Calculated properties

We ran r2SCAN on Ir2SnPb7 (space group Cm) (+1% biaxial strain in the (001) plane) and found that its lattice constant a is 9.502 Å, its lattice constant b is 9.453 Å, its lattice constant c is 5.948 Å, its density is 12.14 g/cm³, its mean distance to the nearest neighbour is 2.848 Å and its shortest distance from Sn to its first shell of neighbours is 2.722 Å.
We ran r2SCAN+D3(BJ) on ordered HfS₀.₅Se₁.₅ (space group P3m1, No. 156) (-1% equibiaxial strain in (0001)) and found that its lattice constant a is 3.676 Å, its lattice constant c is 12.29 Å, its density is 7.227 g/cm³, its mean distance to the nearest neighbour is 2.612 Å, its shortest distance from S to its first shell of neighbours is 2.534 Å and its longest distance from S to its first shell of neighbours is 2.534 Å.
We ran HSE06 on LiRhSe₂ (space group P3̄m1, No. 164) and found that its lattice constant a is 3.731 Å, its lattice constant c is 5.918 Å, its density is 6.235 g/cm³, its mean distance to the nearest neighbour is 2.559 Å, its shortest distance from Se to its first shell of neighbours is 2.499 Å and its longest distance from Se to its first shell of neighbours is 2.739 Å.
We ran HSE06 on ordered AlAs₀.₇₅Sb₀.₂₅ (space group R3m, No. 160) and found that its lattice constant a is 4.099 Å, its lattice constant c is 40.25 Å, its density is 3.866 g/cm³, its mean distance to the nearest neighbour is 2.480 Å, its shortest distance from As to its first shell of neighbours is 2.457 Å and its longest distance from As to its first shell of neighbours is 2.492 Å.
When corundum-type Mg4Ta2O9 (space group P-3c1) is calculated with HSE06, the lattice constant a is 5.153 Å, the lattice constant c is 14.03 Å, the density is 6.209 g/cm³, the mean distance to the nearest neighbour is 1.964 Å, the shortest distance from O to its first shell of neighbours is 1.898 Å and the longest distance from O to its first shell of neighbours is 2.192 Å. As measured, it has a = 5.163, c = 14.035 Å (single crystal, single-crystal X-ray diffraction).
When VSe (space group Cmcm, No. 63) (+3% strain applied along the [010] axis) is calculated with PBEsol, the lattice constant a is 3.787 Å, the lattice constant b is 6.148 Å, the lattice constant c is 5.844 Å, the density is 6.341 g/cm³, the mean distance to the nearest neighbour is 2.570 Å and the shortest distance from V to its first shell of neighbours is 2.570 Å.
We ran r2SCAN+rVV10 on NbSTe (space group Cm, No. 8) (at 1.5 GPa) and found that its lattice constant a is 26.56 Å, its lattice constant b is 3.489 Å, its lattice constant c is 6.037 Å, its density is 6.100 g/cm³, its mean distance to the nearest neighbour is 2.562 Å and its shortest distance from S to its first shell of neighbours is 2.413 Å.
When Pd₃Au₄ (space group Immm, No. 71) is calculated with PBEsol, the lattice constant a is 2.833 Å, the lattice constant b is 3.947 Å, the lattice constant c is 19.86 Å, the density is 16.55 g/cm³ and the mean distance to the nearest neighbour is 2.808 Å.
When Sn₂Ge₂SeSTe₂ (space group Pm, No. 6) (at 1 GPa) is calculated with HSE06, the lattice constant a is 7.176 Å, the lattice constant b is 4.144 Å, the lattice constant c is 7.506 Å, the density is 5.880 g/cm³, the mean distance to the nearest neighbour is 2.770 Å and the shortest distance from Se to its first shell of neighbours is 2.829 Å.
When Zr₂NbReS₈ (space group Imm2, No. 44) (+1.5% strain applied along the [001] axis) is calculated with r2SCAN+D3(BJ), the lattice constant a is 3.355 Å, the lattice constant b is 24.56 Å, the lattice constant c is 5.941 Å, the density is 4.871 g/cm³, the mean distance to the nearest neighbour is 2.473 Å and the shortest distance from Nb to its first shell of neighbours is 2.499 Å.
When Pd6AuCu2Sn3 (space group Pmmm) (-2.25% biaxial strain in the (010) plane) is calculated with r2SCAN, the lattice constant a is 3.784 Å, the lattice constant b is 4.176 Å, the lattice constant c is 11.87 Å, the density is 11.68 g/cm³, the mean distance to the nearest neighbour is 2.714 Å and the shortest distance from Cu to its first shell of neighbours is 2.681 Å.
When C₁₇H₁₅NO₄ (space group P1, No. 1) (at 6 GPa) is calculated with HSE06+D3, the lattice constant a is 5.700 Å, the lattice constant b is 7.120 Å, the lattice constant c is 7.303 Å, the density is 1.755 g/cm³, the mean distance to the nearest neighbour is 1.117 Å and the shortest distance from O to its first shell of neighbours is 0.973 Å. As measured, C17H15NO4 (P1) has a = 6.472, b = 7.728, c = 7.996 Å (single crystal, 293.15 K, single-crystal X-ray diffraction, on the paper's own axes).
When Co₅Cu₃ (space group R3̄m, No. 166) is calculated with PBEsol, the lattice constant a is 4.944 Å, the lattice constant c is 12.17 Å, the density is 9.382 g/cm³, the mean distance to the nearest neighbour is 2.472 Å, the shortest distance from Co to its first shell of neighbours is 2.472 Å and the longest distance from Co to its first shell of neighbours is 2.481 Å.
We ran PBEsol on GaAl₅As₆ (space group Pmm2, No. 25) (at 0.5 GPa) and found that its lattice constant a is 4.010 Å, its lattice constant b is 12.03 Å, its lattice constant c is 5.655 Å, its density is 3.982 g/cm³, its mean distance to the nearest neighbour is 2.452 Å and its shortest distance from Al to its first shell of neighbours is 2.452 Å.
We ran PBEsol on CoNi₂Cu₃Al₆ (space group Pm, No. 6) (+3% equibiaxial strain in (001)) and found that its lattice constant a is 6.693 Å, its lattice constant b is 2.978 Å, its lattice constant c is 8.107 Å, its density is 5.828 g/cm³, its mean distance to the nearest neighbour is 2.503 Å and its shortest distance from Ni to its first shell of neighbours is 2.475 Å.
When sigma-Ta₂Al (-2.4% equibiaxial strain in (001)) is calculated with r2SCAN, the lattice constant a is 9.667 Å, the lattice constant c is 5.281 Å, the density is 13.08 g/cm³, the mean distance to the nearest neighbour is 2.627 Å, the shortest distance from Ta to its first shell of neighbours is 2.622 Å and the longest distance from Ta to its first shell of neighbours is 3.244 Å. Experiment gives unstrained Ta2Al (Nb2Al type, P42/mnm) a = 9.828, c = 5.232 Å. Experiment gives unstrained Ta2Al (P42/mnm) a density of 12.774 g/cm³ (X-ray).